Q: What does r2SCAN+D3(BJ) give for monoclinic C10H10Br2O2 (#9) (at 2 GPa)?
A: The average volume per atom is 9.6 Å³ per atom.
When C10H10Br2O2 (Cc) at ambient pressure is measured, the volume is 11.84 Å³/atom (295 K, diffraction).

Q: What does GGA-PBEsol give for HfTaO4 (C2/m)?
A: The average volume per atom is 13.7 Å³ per atom.

Q: What does PET-OMat-S+D3(BJ) (machine-learned potential) give for orthorhombic OsCl4 (#65) ((001) plane strained biaxially by +1%)?
A: The average volume per atom is 23.8 Å³ per atom.

Q: What does r²SCAN give for rhombohedral Sc3In3SnSe8 (#166) (at 2 GPa)?
A: The average volume per atom is 25.6 Å³ per atom.

Task: estimate the HISS result for hexagonal LaGa2 (#191) (-2% uniaxial deformation along [1-100]).
Answer: average volume per atom 23.5 Å³ per atom
As measured, unstrained LaGa2 (P6/mmm) has a volume of 23.79 Å³/atom (diffraction).

Task: estimate the GGA-PBEsol result for orthorhombic TiPd3 (#59) ((001) plane strained biaxially by -1.5%).
Answer: average volume per atom 14.3 Å³ per atom
Experimentally, unstrained TiPd3 (Pm-3m) has a volume of 13.94 Å³/atom (diffraction).

Q: What does PET-MAD-S 1.6 (machine-learned potential) give for Be2Hf (P6/mmm) (+1.5% uniaxial strain along [11-20])?
A: The average volume per atom is 13.2 Å³ per atom.

Task: estimate the GGA-PBEsol result for Cu2Sn2Te3 (P21/c) (at 1 GPa).
Answer: average volume per atom 23.7 Å³ per atom

Q: What does r²SCAN give for orthorhombic Pt5Cu3 (#65)?
A: The average volume per atom is 14.0 Å³ per atom.

Q: What does HSE06+D3(BJ) give for Bi2SbGaS6 (R3m)?
A: The average volume per atom is 22.5 Å³ per atom.

Q: What does PET-OMat-S (machine-learned potential) give for monoclinic BaVAs2O8 (#12) (at 5 GPa)?
A: The average volume per atom is 14.0 Å³ per atom.
In the lab, BaVAs2O8 (P21/c) at ambient pressure shows a volume of 13.99 Å³/atom (diffraction).

Task: estimate the r2SCAN+D4 result for Zn3P2O8 (P-1) (-2.25% uniaxial strain along [010]).
Answer: average volume per atom 10.9 Å³ per atom
In the lab, unstrained Zn3P2O8 (C2/c) shows a volume of 12.80 Å³/atom (diffraction).

Q: What does r²SCAN give for rhombohedral LiN3 (#166)?
A: The average volume per atom is 10.9 Å³ per atom.

Task: estimate the PET-OMat-S (machine-learned potential) result for rhombohedral ordered Sn0.25Ge0.75 (#160) (at 1 GPa).
Answer: average volume per atom 26.5 Å³ per atom

Task: estimate the SevenNet-0+D3(BJ) (machine-learned potential) result for monoclinic ordered CuGaSi0.5Ge0.5Se4 (#5).
Answer: average volume per atom 22.8 Å³ per atom

Q: What does r2SCAN+rVV10 give for tetragonal Hf3Mn2Ag (#123)?
A: The average volume per atom is 16.8 Å³ per atom.